Computed values

DFT-LDA run on BAlN2 (R3m) (remark: doubtful) finished: hole mass (harmonic mean over directions) = 0.706 m_e
HSE06@PBE run on rhombohedral AsBGaSb (R3m, rhombohedral), +0.8% isotropic strain within the (0001) plane finished: computed band gap = 1.26 eV
PET-OMat-S (machine-learned potential) run on trigonal C2Ta3Ti (P3m1, trigonal) finished: energy of formation = -0.64 eV per atom
PBE+D4 run on brucite MgH2O2 (P-3m1) finished: energy of formation = -1.81 eV per atom [experiment: formation enthalpy = -924.7 kJ/mol (trigonal, 298 K)]
PBE+D3 run on 2H-S2Sn (P-3m1, trigonal), +2% isotropic strain within the (0001) plane finished: volume = 23.7 Å³ per atom
DFT-LDA run on rock-salt ClLi finished: shear modulus (Hill average) = 27.61 GPa, Young's modulus (Hill average) = 67.65 GPa, elastic constant C11 = 76.77 GPa, elastic constant C12 = 23.17 GPa, elastic constant C44 = 28.16 GPa [experiment: shear modulus = 19.26 GPa (rock salt, 295 K, Hill average of measured single-crystal constants, ultrasonic pulse), Young's modulus = 47.97 GPa (NaCl structure, polycrystal, 298 K, Voigt-Reuss-Hill average of single-crystal constants, from single-crystal elastic constants), C11 = 49.4 GPa (single crystal, 300 K), C12 = 23.1 GPa (single crystal, 300 K), C44 = 24.95 GPa (B1, single crystal, 298 K, adiabatic)]
r2SCAN meta-GGA run on zinc-blende AgI finished: density = 5.499 g/cm³, mean distance to the nearest neighbour = 2.845 Å, lattice constant a = 6.570 Å, mean distance from the Ag site to its 4 nearest neighbours = 2.845 Å [experiment: density = 5.67 g/cm³ (sphalerite), a = 6.47 Å (cF8)]
MACE-MPA-0 (machine-learned potential) run on Ga2AlAs2Sb (I-4m2) finished: volume = 25.4 Å³ per atom
DFT (PBEsol) run on hexagonal N3TiW2 (P-6m2, hexagonal) finished: resistivity at 300 K = 33.1 μΩ cm
DFT (PBEsol) run on TaVMoC2 (R3m) finished: lattice constant a = 3.023 Å, lattice constant c = 21.30 Å, density = 10.40 g/cm³, mean distance to the nearest neighbour = 2.099 Å
MEAM (force field) run on Ti (P6/mmm), at 4 GPa finished: lowest optical phonon at the zone centre (negative if imaginary) = 68.85 cm⁻¹
RPBE run on rhombohedral GeN2Zn (R-3m, rhombohedral) (remark: doubtful) finished: mean electronic relative permittivity = 9.264, long-wavelength refractive index (mean over directions) = 3.044 [experiment: GeN2Zn (alloy, P63mc): refractive index = 2.35 (film, at 632.8 nm, rutile prism coupling)]
rev-vdW-DF2 run on trigonal SiTaV (P3m1, trigonal) (remark: doubtful) finished: mean Fermi velocity = 3.341 10⁵ m/s
DFT (PBEsol) run on body-centered cubic Rb finished: density = 1.647 g/cm³, mean distance to the nearest neighbour = 4.819 Å, lattice constant a = 5.565 Å, mean distance from the Rb site to its 8 nearest neighbours = 4.819 Å [experiment: density = 1.53 g/cm³ (bc cubic, 293 K), a = 5.7 Å (bcc)]
DFT (PBE) run on Ag finished: bulk modulus = 91 GPa [experiment: bulk modulus = 101 GPa]
DFT (PBEsol) run on tetragonal ordered Ge0.75Sn0.25 (P-4m2, tetragonal) (remark: doubtful) finished: density of states within about 0.2 eV of the Fermi level = 0.057 states/eV per atom
DFT (PBEsol) run on BeCdSSe (P3m1), -1.2% biaxial strain in the (0001) plane finished: energy relative to the unstrained cell = 2.216 meV/atom, mean in-plane stress, positive in tension = -1.315 GPa
PBE+rVV10L run on orthorhombic MoN2Ta (Pmm2, orthorhombic) finished: density of states within about 0.2 eV of the Fermi level = 0.396 states/eV per atom, mean Fermi velocity = 4.360 10⁵ m/s
DFT (PBEsol) run on cubic BGa3P4 (P-43m, cubic) finished: hole mass (harmonic mean over directions) = 0.327 m_e, shear modulus (Hill average) = 64.73 GPa, Young's modulus (Hill average) = 159.6 GPa, highest zone-centre vibration of the computed cell = 588.4 cm⁻¹, energy of mixing from BP and GaP in the F-43m structure = 131.6 meV/atom, Poisson's ratio (Hill average) = 0.233
PET-OMAD-S (machine-learned potential) run on rhombohedral Ga2Se3 (R-3c, rhombohedral) (remark: without LO-TO splitting) finished: top optical phonon = 218 cm⁻¹
DFT (PBEsol) run on B2 MgAg (Pm-3m) finished: bulk modulus = 73 GPa [experiment: bulk modulus = 68.6 GPa (beta', single crystal, 77 K, from single-crystal elastic constants)]
PBEsol on HSE06 bands with spin–orbit coupling run on ScAlN2 (P-4m2) (remark: doubtful) finished: electron mobility at 300 K (mean over directions) = 276.3 cm²/(V s), electron mobility at 300 K (in the basal plane) = 295.3 cm²/(V s), electron mobility at 300 K (along c) = 238.4 cm²/(V s)
DFT (PBEsol) run on rhombohedral InNaO2 (R-3m, rhombohedral) (remark: without LO-TO splitting) finished: top optical phonon = 474 cm⁻¹
rev-vdW-DF2 run on hexagonal CSi (P-6m2, hexagonal), -0.5% isotropic strain within the (0001) plane finished: elastic constant C33 = 32.57 GPa, elastic constant C44 = 11.18 GPa, energy relative to the unstrained cell = 1.570 meV/atom, mean in-plane stress, positive in tension = -3.524 GPa, Poisson's ratio (Hill average) = 0.245 [experiment: unstrained CSi (phase not stated): Poisson's ratio = 0.16 (engineering ceramic)]